First-principles data

Compound	Space group	System	Functional	Result	measured
famatinite-type Cu3AsSe4	-	-	r2SCAN	lattice constant a 5.566 Å; lattice constant c 11.06 Å; density 5.637 g/cm³; mean distance to the nearest neighbour 2.393 Å; shortest distance from Cu to its first shell of neighbours 2.381 Å; longest distance from Cu to its first shell of neighbours 2.406 Å	a = 5.57, c = 10.957 Å (298 K), density = 5.61 g/cm³
alpha-boron	R-3m	+1.5% axial strain in the [1-100] direction	PBEsol	lattice constant a 4.929 Å; lattice constant c 12.49 Å; density 2.480 g/cm³; mean distance to the nearest neighbour 1.723 Å; shortest distance from B to its first shell of neighbours 1.668 Å; longest distance from B to its first shell of neighbours 2.028 Å	unstrained B (phase not stated): density = 2.34 g/cm³ (298 K); unstrained B (α-rhombohedral, R-3m): a = 4.908, c = 12.567 Å
hexagonal nickel selenide	-	-	PBEsol	lattice constant a 3.652 Å; lattice constant c 5.106 Å; density 7.750 g/cm³; mean distance to the nearest neighbour 2.465 Å; shortest distance from Se to its first shell of neighbours 2.465 Å; longest distance from Se to its first shell of neighbours 2.465 Å	a = 3.66, c = 5.33 Å (β, NiAs type), density = 7.2 g/cm³ (hexagonal, 298 K)
CoFe3	P4/mmm	biaxially strained by +1.5% in the (001) plane	PBEsol	lattice constant a 2.838 Å; lattice constant c 5.533 Å; density 8.437 g/cm³; mean distance to the nearest neighbour 2.436 Å; shortest distance from Co to its first shell of neighbours 2.434 Å; longest distance from Co to its first shell of neighbours 2.434 Å	-
Cu2ZnSiO4	P-3m1	-	PBE	lattice constant a 2.950 Å; lattice constant c 11.81 Å; density 5.307 g/cm³; mean distance to the nearest neighbour 1.873 Å	-
Li2PtH4	I4/mmm	-	PBEsol	lattice constant a 4.729 Å; lattice constant c 5.702 Å; density 5.548 g/cm³; mean distance to the nearest neighbour 1.805 Å	-
ordered In0.5GaAl0.5O3	Cm	-	PBE	lattice constant a 12.52 Å; lattice constant b 3.130 Å; lattice constant c 6.068 Å; density 5.421 g/cm³; mean distance to the nearest neighbour 1.898 Å; β of the conventional cell 103.7 °	-
Sc2AlGaN4	P4/mmm	-	PBE	lattice constant a 3.091 Å; lattice constant c 8.805 Å; density 4.790 g/cm³; mean distance to the nearest neighbour 2.151 Å	-
InScO3	C2/m	at 5 GPa	PBEsol	lattice constant a 11.80 Å; lattice constant b 3.183 Å; lattice constant c 6.750 Å; density 5.648 g/cm³; mean distance to the nearest neighbour 2.033 Å; shortest distance from O to its first shell of neighbours 1.968 Å	-
InGaPSb	Cm	-	PBEsol	lattice constant a 14.01 Å; lattice constant b 4.231 Å; lattice constant c 12.01 Å; density 5.233 g/cm³; mean distance to the nearest neighbour 2.482 Å; β of the conventional cell 115.6 °	-
VCoSi	Pnma	-	PBE	lattice constant a 5.969 Å; lattice constant b 3.563 Å; lattice constant c 6.840 Å; density 6.299 g/cm³; mean distance to the nearest neighbour 2.340 Å; shortest distance from Co to its first shell of neighbours 2.251 Å	a = 5.954, b = 3.596, c = 6.856 Å (293 K, diffraction, on the paper's own axes)
Na2ZnVO4	P-6m2	-	PBE	lattice constant a 3.472 Å; lattice constant c 10.32 Å; density 3.486 g/cm³; mean distance to the nearest neighbour 1.959 Å	-